Computed values

r2SCAN meta-GGA run on TaW2Al5 (P4/mmm) finished: crystal density = 9.190 g/cm³, average nearest-neighbor distance = 2.753 Å, a = 3.893 Å, lattice parameter c = 8.148 Å, average nearest-neighbor distance at the 12-coordinate Ta site = 2.812 Å
r2SCAN meta-GGA run on RuPdSb (F-43m) finished: crystal density = 9.856 g/cm³, average nearest-neighbor distance = 2.621 Å, a = 6.054 Å, average nearest-neighbor distance at the 8-coordinate Sb site = 2.621 Å
r2SCAN meta-GGA run on ZrScTi2V2Ru2 (P-4m2) finished: crystal density = 6.738 g/cm³, average nearest-neighbor distance = 2.771 Å, a = 4.540 Å, lattice parameter c = 6.407 Å, average nearest-neighbor distance at the 8-coordinate Sc site = 2.781 Å
r2SCAN meta-GGA run on Lu3InN2 (P63/mmc) finished: crystal density = 10.66 g/cm³, average nearest-neighbor distance = 2.486 Å, a = 3.401 Å, lattice parameter c = 20.77 Å, mean distance between the Lu site and its first-shell neighbors = 2.367 Å
DFT (PBEsol) run on SrAu5 (P6/mmm) finished: crystal density = 14.35 g/cm³, average nearest-neighbor distance = 2.871 Å, a = 5.595 Å, lattice parameter c = 4.578 Å, average nearest-neighbor distance at the 18-coordinate Sr site = 3.486 Å; vs experiment: a = 5.627, c = 4.616 Å (diffraction)
HSE06+D3 run on Al3GaGe4Se4 (R-3m) finished: crystal density = 4.193 g/cm³, average nearest-neighbor distance = 2.441 Å, a = 7.749 Å, lattice parameter c = 34.60 Å
r2SCAN meta-GGA run on AgCu8 (P-31m) finished: crystal density = 9.345 g/cm³, average nearest-neighbor distance = 2.517 Å, a = 4.481 Å, lattice parameter c = 6.297 Å, shortest distance between silver and a neighbouring atom = 2.587 Å
r2SCAN meta-GGA run on GeSi2 (Cmcm) finished: crystal density = 4.149 g/cm³, average nearest-neighbor distance = 2.537 Å, a = 3.438 Å, cell parameter along the b axis = 17.32 Å, lattice parameter c = 3.463 Å, average nearest-neighbor distance at the 10-coordinate Ge site = 2.905 Å